DFT results

formula & space group & case & theory & remark & result & measured \\
\hline
ordered Ta$_{0.5}$Nb$_{0.5}$Se$_{4}$ (100) surface & P422, no. 89 & 18.0 Å thick film & PBE & - & near-Fermi-level density of states (DOS, window half-width ≈ 0.2 eV) 0.286 states/eV per atom & - \\
rock-salt ScS & - & Br on the S site (Br$_\text{S}$), 1/16 substitution & PBEsol & - & ΔE$_{sub}$ 2.0 eV & - \\
rock-salt NaBr (110) surface & - & 12.6 Å thick film & PET-OMAD-S+D3(BJ) (machine-learned potential) & - & specific surface energy 0.5 J/m2 & NaBr (Fm-3m): surface energy 0.178 J/m² ((001) face, extrapolated to 0 K, cleavage or contact angle) \\
L10 CuNi & - & Zn on the Cu site (Zn$_\text{Cu}$), 1/16 substitution & r2SCAN+rVV10 & - & ΔE$_{sub}$ -0.7 eV & - \\
ThCr2Si2-type Ru$_{2}$BaAs$_{2}$ (101) surface & I4/mmm, no. 139 & 4.0 Å thick film & r²SCAN & - & calculated bandgap energy 0.2 eV & bulk Ru2BaAs2 (I4/mmm): band gap 0 eV (a metal, no gap) \\
Al$_{4}$CuPt & P4/mmm, no. 123 & - & PBEsol & - & formation energy from the elements -0.5 eV per atom & - \\
CaSrSbI & P4/mmm, no. 123 & - & PBEsol & doubtful & elastic constant C$_{44}$ 12.44 GPa; Poisson's ratio (Hill) 0.273 & - \\
wurtzite AlP & - & - & rSCAN & doubtful: it includes the strain energy of another functional's geometry & formation energy from the elements -0.8 eV per atom & AlP (F-43m): formation enthalpy -39.8 kcal/mol (298 K) \\
Al$_{3}$Ga$_{2}$InN$_{6}$ & Cm, no. 8 & neutral Al-on-Ga antisite defect (Al$_\text{Ga}$) (site 2 of 2), 36 atoms per supercell, pure elements as reference & PBE & - & defect formation enthalpy ΔH$_{f}$ -1.9 eV & - \\
Pt6CoIrSi8 & Cm & - & WC & - & calculated bandgap energy 0.0 eV & - \\
GeSb$_{2}$Te$_{4}$ (10-11) surface & R-3m, no. 166 & 7.3 Å thick film & PBEsol & - & mean nearest-neighbour distance 2.817 angstrom; film thickness (nucleus to nucleus) 8.081 angstrom; minimum distance between any two atoms 2.711 angstrom & - \\
hcp Ti (11-20) surface & - & 4.4 Å thick film & PBE & - & mean nearest-neighbour distance 2.725 angstrom; film thickness (nucleus to nucleus) 2.740 angstrom; minimum distance between any two atoms 2.725 angstrom & - \\
layered NbLiO$_{2}$ & - & F on the O site (F$_\text{O}$), 1/16 substitution & optB88-vdW & doubtful & total magnetization of the cell 0.122 Bohr magnetons; highest spin moment of any atom 0.032 Bohr magnetons & - \\
HfSiO$_{4}$ (110) surface & F-43m, no. 216 & 11.7 Å thick film & PBE0@PBE & - & electron affinity 3.8 eV & - \\
Cu2GaInO4 & P-3m1 & Cd substituting for In, 1 in 4 & PBEsol & - & ΔE$_{sub}$ 1.9 eV & - \\
layered lithium cobalt oxide & - & F_{O}, sublattice concentration 1/14 & PBE & - & total magnetization of the cell 1 Bohr magnetons; highest spin moment of any atom 0.280 Bohr magnetons & - \\
Ir$_{3}$V (100) surface & I4/mmm, no. 139 & 5.7 Å thick film & r²SCAN & - & near-Fermi-level density of states (DOS, window half-width ≈ 0.2 eV) 1.240 states/eV per atom & - \\
GeSiO4 & P21 & - & PBE & - & mean atomic volume 15 Å³/atom & - \\
CV$_{2}$ (11-20) surface & P-3m1, no. 164 & 5.7 Å thick film & PBEsol & - & total magnetic moment per atom 0.2 μB/atom & - \\
CoCu3 & Pmmm & (110) surface, 6.1 Å film & PBEsol & - & WF 5.0 eV & - \\
MoSeTe & P-3m1, no. 164 & ultrathin sheet, 2 monolayers & r²SCAN & - & calculated direct band gap 1.341 eV & - \\
Zr$_{3}$HfSe$_{2}$S$_{6}$ & C2, no. 5 & - & r²SCAN & - & calculated density 4.515 g/cm3; mean nearest-neighbour distance 2.529 angstrom; lattice parameter a 7.262 angstrom; lattice parameter b 11.20 angstrom; c 7.262 angstrom; conventional unit-cell parameter β 91.74 degrees & - \\
Ge$_{2}$Si (100) surface & Imma, no. 74 & H-terminated 4.0 Å slab & PET-OMAD-S (machine-learned potential) & - & surface formation energy with respect to the bulk and H$_{2}$ molecules 0.247 J/m2 & - \\
GaAlNP & R3m & Ge substituting for Al, 1 in 7 & RPBE & doubtful: it includes the strain energy of another functional's geometry & ΔE$_{sub}$ 1.3 eV & - \\